formula	space group	system	method	remark	volume [Å3/atom]	experimental value
ZnMgSe2	R3m	uniaxially strained by +1.5% along [11-20]	PET-OMat-S+D3(BJ) (machine-learned potential)	-	24.4	-
CdI2-type magnesium iodide	P-3m1	-1.2% biaxial strain parallel to (0001)	CHGNet 0.3.0+D3(BJ) (machine-learned potential)	-	32.8	unstrained MgI2 (P-3m1): volume 34.18 Å³/atom (150 K, diffraction)
Al3Co3WTi	R-3m	-	MACE-MPA-0 (machine-learned potential)	-	13.2	-
ZnCu2	I4/mmm	+1% biaxial strain in the (001) plane	PET-MAD-S 1.6 (machine-learned potential)	-	12.2	-
SiZr2NbO8	P-4m2	-	GGA-PBEsol	-	10.5	-
tin tetrabromide	P-43m	-	LDA	-	31.9	SnBr4 (P21/c): volume 38.96 Å³/atom (diffraction)
RuCo3GeSi3	R3	+1.6% uniaxial strain along [11-20]	PET-OMat-S (machine-learned potential)	-	12.0	-
AlGaIn2N4	Pm	uniaxially strained by +2% along [010]	LDA	-	13.1	-
ZnO	F-43m	-4.5% biaxial strain in the (110) plane	SCAN	-	11.3	unstrained ZnO (P63mc): volume 11.80 Å³/atom (diffraction)
Al3InC3	P-6m2	uniaxially strained by +1.5% along [1-100]	GGA-PBEsol	-	13.6	-
NbScCa2O6	P4/mmm	-	GGA-PBEsol	-	12.7	-
hexagonal close-packed palladium	-	-	r2SCAN+rVV10	-	14.8	Pd (Fm-3m): volume 14.75 Å³/atom (diffraction)
MoTiZr2S8	P2/m	uniaxially strained by +2% along [100]	rev-vdW-DF2	-	20.2	-
double perovskite TiCa2SiO6	-	+4.5% biaxial strain parallel to (001)	PET-OMat-S (machine-learned potential)	-	11.1	unstrained TiCa2SiO6 (Fm-3m): volume 10.17 Å³/atom (diffraction)
SnSiO4	F-43m	at 5 GPa	rigid-ion Morse (force field)	-	21.5	-
2H-aluminum nitride	-	uniaxially strained by -0.75% along [11-20]	GGA-PBE	-	10.7	unstrained AlN (P63mc): volume 10.43 Å³/atom (diffraction)
Ni9Ti3Dy2As7	P-6	-	GGA-PBE	-	14.4	-
Sn3Ge7	R3m	+1.5% biaxial strain parallel to (0001)	PET-OMat-S (machine-learned potential)	-	28.3	-
Ni2Fe2O	Cmmm	uniaxially strained by +1.5% along [001]	GGA-PBEsol	-	10.6	-
ZrSSe	P3m1	-	MACE-MPA-0+D3(BJ) (machine-learned potential)	-	23.4	-
LuInScAlO6	R3	-	GGA-PBEsol	-	11.5	-
2H-gallium(III) phosphide	-	uniaxially strained by -1.6% along [0001]	MACE-MPA-0 (machine-learned potential)	-	20.8	unstrained GaP (F-43m): volume 20.24 Å³/atom (diffraction)
CsKCr4As4	C2/m	-	GGA-PBE	-	21.0	-
GaCoNa2O4	P-3m1	-	GGA-PBE	-	10.2	-
Mg5PbSeTe5	P3m1	-	GGA-PBE	-	35.0	-
ZnSnTe2	P-4m2	-	LDA	-	34.3	-
AlB3N4	Imm2	-	GFN1-xTB (tight binding)	doubtful: it relaxed to a cell whose proportions differ from the given one's by over 8%	11.5	-
SnSi2GeO8	C2	uniaxially strained by +2.4% along [010]	PET-OMat-S (machine-learned potential)	-	16.5	-
Ge3Si	P-4m2	-	r²SCAN	-	22.0	-
Cu2SiO4	I41/amd	-	GGA-PBE	-	11.5	-
In6N2As3Sb	P3m1	-	LAK	-	26.1	-
La8Se	P-62m	-	GGA-PBEsol	-	32.5	-